1. BaZnOS (space group Cmcm), Sr_Ba defect, on 1 of 8 sublattice sites: HSE06@PBE calculated widest gap near the Fermi level 3.541 eV, calculated gap between filled and empty levels 3.541 eV [experiment: undoped BaZnOS (Cmcm): band gap 3.9 eV (powder, diffuse reflectance)]
2. Fe3PtPd2(110) (space group P4/mmm), 7.7 Å thick film: DFT (PBE) calculated band gap 0.00 eV
3. CaMgCdS3 (space group P-62m): DFT (PBE) volume 23.1 Å³/atom
4. cubic BP, V_B (q = 0) defect, 32-atom cell, B-rich growth conditions: MACE-MPA-0 (machine-learned potential) formation energy 2.34 eV
5. HgSnCO (space group R3m): DFT (PBE) elastic constant C44 36.05 GPa, Poisson's ratio (Hill average) 0.299, longitudinal speed of sound in a polycrystal 4.349 km/s, transverse speed of sound in a polycrystal 2.330 km/s, elastic Debye temperature 300.2 K
6. Al4P2AsSb (space group R3m), (11-20) surface, 8.1 Å film: revTPSS ionization potential 5.22 eV
7. SnCuO2 (space group P4mm), sheet, 4 layers: PBEsol+D3(BJ) (remark: doubtful) work function 5.18 eV
8. Co3NiGeSi3 (space group Pm): DFT (PBEsol) (remark: doubtful: the cell and its end members may not have kept one structure) energy of mixing from Ni4GeSi3 and Co4GeSi3 in the Pm structure -11.46 meV/atom